compound  space group  case  method  remark  result  experiment
tetragonal Hf₃S₂  I4/mmm  -  rVV10  -  V/N 19.3 A^3/atom  -
rhombohedral SnS₂  R3̄m  biaxially strained by +0.8% in the (0001) plane  r²SCAN+D3(BJ)  -  V/N 23.2 A^3/atom  -
orthorhombic Ta₃P₅  Cmcm  +3% biaxial strain parallel to (010), zero out-of-plane strain  vdW-DF-cx  -  density of states within about 0.4 eV of the Fermi energy 0.506 states/eV per atom  -
rhombohedral Ba₂LaRuO₆  R3̄  -  rev-vdW-DF2+SOC  not the ground state  largest atomic spin magnetic moment 1.922 μB; highest atom-resolved orbital moment mL in absolute value 0.032 μB  Ba2LaRuO6 (P-1): ordered moment 1.96 μB (powder, for Ru, neutron diffraction)
trigonal NaLiTa₂S₄  P3̄m1  -  TASK  -  calculated VBM–CBM gap 1.17 eV  -
orthorhombic Ta₂O₅  Cmmm  +1.5% shear, axes [001] and [100]  r²SCAN+D3(BJ)  -  strain energy 0.649 meV/atom; τ 1.010 GPa  -
monoclinic Ge₅Si  P2₁  -  PET-OMat-S (machine-learned potential)  -  compression modulus 56 GPa  -
tetragonal BeHgS₂  I4̄2d  -  GGA-PBEsol  without LO-TO splitting  ω_max(Γ) 536 cm⁻¹  -